Formula  Symmetry  System  Functional  Remark  Result  measured
Ti2Cu3  I4/mmm  sheared by +1.5% between the [001] and [100] axes  r²SCAN  doubtful  E(ε) − E(0) 0.737 meV per atom; shearing stress 1.152 GPa  -
BaAu2HfSe4  I222  on the lattice of BaAg2HfSe4  PET-OMAD-S (machine-learned potential)  -  Voigt–Reuss–Hill shear modulus 6.05 GPa; E_VRH 17.20 GPa; Poisson's ratio (Voigt–Reuss–Hill average) 0.422; isotropic aggregate V_P 2.380 km/s; aggregate shear-wave velocity V_S 0.875 km/s; θ_D from elastic constants 98.66 K  -
C10H6Ga2F4N4  C2/m  -  PBEsol+D3  doubtful: it includes the strain energy of another functional's geometry  formation energy from the elements -0.34 eV per atom  -
AsS  C2/m  -  r²SCAN+D3(BJ)  -  DOS within ~0.2 eV of E_F 0.060 states/eV per atom  -
NbRu2Al  Pm-3m  -  PBEsol  -  DOS within ~0.4 eV of E_F 0.339 states/eV per atom; Voigt–Reuss–Hill shear modulus 112.2 GPa; E_VRH 290.9 GPa; energy relative to the ordered Fm-3m structure 61.23 meV per atom; Poisson's ratio (Voigt–Reuss–Hill average) 0.296; isotropic aggregate V_P 6.454 km/s  -
Rh8Ag  I4/mmm  on the lattice of Pt8Ag  optPBE-vdW  -  DOS within ~0.2 eV of E_F 1.753 states/eV per atom  -
TlPtPO6  P312  -  MACE-MPA-0 (machine-learned potential)  -  B_0 111 GPa  -
LiMnPO5  P-1  -  GW (G₀W₀@HSE06)  -  calculated energy band gap 3.28 eV  -
NbSi  Cmmm  -  optB88-vdW  -  DOS within ~0.4 eV of E_F 0.535 states/eV per atom  -
TaPd9Ga2  I4/mmm  ordered, space group I4/mmm, 56% unlike pairs  PBEsol  -  volume 14.6 Å³ per atom  -
CTe2 (carbon ditelluride)  Pbcn  -  r²SCAN+D3(BJ)  doubtful  conduction-band effective mass 0.70 m_e  -
Mg8Ag6AlSn  I4/mmm  -  PET-OMAD-S (machine-learned potential)  doubtful: it relaxed to a cell whose proportions differ from the given one's by over 8%  C44 32.20 GPa; Poisson's ratio (Voigt–Reuss–Hill average) 0.360; isotropic aggregate V_P 3.952 km/s; aggregate shear-wave velocity V_S 1.849 km/s; θ_D from elastic constants 234.2 K  -
α-ditantalum carbide  -  ε_biax = +3% in the (11-20) plane  TASK  -  calculated energy band gap 0.00 eV  unstrained Ta2C (P-3m1): band gap = 0 eV (a metal, no gap)
NaPdSb  P63/mmc  -  PET-OMat-S (machine-learned potential)  -  volume 20.4 Å³ per atom  -
Pt3Ni2  P-1  ferromagnetically ordered  LDA  doubtful: it includes the strain energy of another functional's geometry  formation energy from the elements -0.01 eV per atom  -
WAlO4  Cmmm  ε_biax = -0.75% in the (001) plane  r²SCAN-L  -  DOS within ~0.2 eV of E_F 0.169 states/eV per atom; E(ε) − E(0) 2.092 meV per atom; direction-averaged in-plane stress σ_ip (positive for tension) -3.921 GPa  -
Sn4Ta4TeSe3  I4mm  -  r²SCAN+rVV10+SOC  -  DOS within ~0.4 eV of E_F 0.415 states/eV per atom  -
Hf3Pb2  P4/mbm  -  SevenNet-l3i5 (machine-learned potential)  -  formation energy from the elements 0.09 eV per atom  -
Zr4MoCo  I422  constrained to the Zr4FeCo lattice  r²SCAN  -  R(589 nm) 62.33 %; index of refraction n for 589 nm light 3.578; absorption index k at 589 nm 4.128; index of refraction n for 193 nm light 1.317; absorption index k at 193 nm 2.531  -
SeO2 (selenium(IV) oxide)  Pmc21  ε_biax = -2% in the (010) plane  r²SCAN+D3(BJ)  -  calculated direct band gap 4.364 eV  -
Zr2TiAg3  P4/mmm  -  AM05  doubtful  net magnetization 0.13 Bohr magnetons per atom  -
C15 TiCo2  Fd-3m  -  PBEsol  -  volume 11.7 Å³ per atom  volume = 12.55 Å³/atom (diffraction)
BaRh2Sn  R-3m  -  r²SCAN  -  DOS within ~0.2 eV of E_F 0.684 states/eV per atom; avg. Fermi velocity v_F 4.475 10⁵ m/s  -
KNaCu2TeSe  P-3m1  -  HSEsol  -  calculated energy band gap 0.77 eV  -
Y3Zn2Ga  P-3m1  ε_biax = +1.6% in the (0001) plane  r²SCAN  -  lattice constant a 5.123 Å; lattice parameter c 6.146 Å; density 5.555 g/cc; average nearest-neighbor distance ⟨d_NN⟩ 3.022 Å; shortest Y–X distance (X in the first shell) 2.997 Å; largest Y–ligand distance in the first coordination shell 3.604 Å  -
HfCr2N  Amm2  -  PBEsol  -  DOS within ~0.4 eV of E_F 1.003 states/eV per atom; spin polarisation near the Fermi level -2.14 %; maximum site-projected spin moment 0.397 μ_B; energy relative to the ordered Cmmm structure 199.5 meV per atom  -
Zr4FeCu3  P4/mmm  -  PBEsol+DMFT  -  calculated energy band gap 0.00 eV  -
Si4H8N2S2  C2/c  ε_biax = -1% in the (100) plane  DD-r²SCANH  -  calculated energy band gap 5.73 eV  -
La2YBiO4Te2  Amm2  -  r²SCAN  -  volume 21.1 Å³ per atom  -
Nb3Ni4  I4/mmm  -  PBEsol  -  volume 13.5 Å³ per atom  -
Rh4Pt6Ni2CuAu3  P1  -  HISS  doubtful  net magnetization 0.61 Bohr magnetons per atom  -
C28H26Pb2  P-1  -  r²SCAN+D3(BJ)  doubtful: two programs disagree under rVV10  conduction-band effective mass 2.17 m_e  -